Simulation summary

Al2GaP2As [P3m1], (11-20) surface, 3.9 Å film
functional: r2SCAN
calculated band gap: 2.37 eV

1T-Sc₂CCl₂, two-dimensional crystal, 2 layers
functional: r2SCAN+rVV10
calculated band gap: 1.13 eV

2H-GaS, two-dimensional crystal, 1 layer
functional: HSE06@PBE
calculated band gap: 3.33 eV
experiment: GaS (beta-GaS, hexagonal layered, P63/mmc): band gap 2.44 eV (few layers, 10.3 nm, spectroscopic imaging ellipsometry)

brucite MgH₂O₂ [P3̄m1, No. 164], two-dimensional crystal, 2 layers
functional: HSE06@PBE
calculated band gap: 5.03 eV

NiGaS2Br2, sheet
functional: PBEsol
calculated band gap: 0.00 eV

(112̄0)-oriented ordered In₀.₂₅Ga₀.₅Al₀.₂₅Sb surface [R3m, No. 160], 4.4 Å film
functional: r2SCAN
calculated band gap: 1.38 eV

(112̄0)-oriented AlBAs₂ surface [R3m, No. 160], 9.3 Å film
functional: HSE06
calculated band gap: 1.05 eV

Al3As2Bi [I-4m2], (100) surface, 10.4 Å film
functional: RPBE
remark: doubtful: the gap is so narrow that the bands may be crossed or inverted
calculated band gap: 0.14 eV

(110)-oriented ordered Ge₀.₅Si₀.₅O₂ surface [C222₁, No. 20], 15.2 Å film
functional: PW91
calculated band gap: 4.12 eV

(112̄0)-oriented TiWC surface [P3m1, No. 156], 6.0 Å film
functional: PBE
calculated band gap: 0.00 eV

4H-SnS2 [P63mc]
functional: LDA
calculated band gap: 0.81 eV
experiment: band gap 2.22 eV (4-layer polytype, optical absorption)

(112̄0)-oriented SnSi₂Ge₃ surface [P3m1, No. 156], 6.2 Å film, hydrogen-capped
functional: LDA
calculated band gap: 1.34 eV

orthorhombic GeS [Pnma], sheet, 3 layers
functional: HSE06
calculated band gap: 2.19 eV
experiment: GeS (Pnma): band gap 1.6 eV (nanostructure, 60 layers, absorption edge)

YInGaAlN₄ [Cm, No. 8]
functional: GW (G0W0@PBE)
calculated band gap: 2.07 eV

Ga₂O₃, (0001) slab, about 9 Å thick
functional: HSE06@PBE
calculated band gap: 4.31 eV

Al2BN3 [Cmc21], (100) surface, 8.9 Å film
functional: PBE0@PBE
calculated band gap: 4.60 eV

ordered CaSe₀.₅S₀.₅ [P4/mmm, No. 123]
functional: HSE06@PBE
calculated band gap: 3.23 eV

(112̄0)-oriented Al₂O₃ surface [R3m, No. 160], 7.5 Å film
functional: HSE06@PBE
calculated band gap: 5.04 eV
experiment: bulk Al2O3 (α (sapphire), R-3c): band gap 8.8 eV

In₅GaAs₆ [Cm, No. 8]
functional: r2SCAN
remark: doubtful: the gap is so narrow that the bands may be crossed or inverted
calculated band gap: 0.10 eV

GeTe, two-dimensional crystal
functional: PBE
calculated band gap: 0.88 eV

cubic SrTiO3 [Pm-3m]
functional: HSE03
calculated band gap: 3.07 eV
experiment: band gap 3.25 eV (perovskite, indirect)

(101̄0)-oriented ZnAl₂ surface [P3̄m1, No. 164], 9.7 Å film
functional: PBE
calculated band gap: 0.00 eV

2H-WSSe [P63mc]
functional: HSE06
calculated band gap: 1.48 eV
experiment: WSSe (P3m1): optical gap 1.89 eV (film, 1 layer, 4 K, reflectance contrast and photoluminescence)

BaHfS3 [P3m1]
functional: PBE0@PBE
calculated band gap: 3.08 eV